Calculated properties

tetragonal ThOS in #129
functional: RPBE
calculated energy gap: 1.24 eV
experiment: band gap 2.22 eV (single crystal, single-crystal optical absorption)

hexagonal RbSc(SeO3)2 in #186
functional: LDA
calculated energy gap: 4.14 eV
experiment: optical gap 4.9 eV (298 K, UV-vis diffuse reflectance)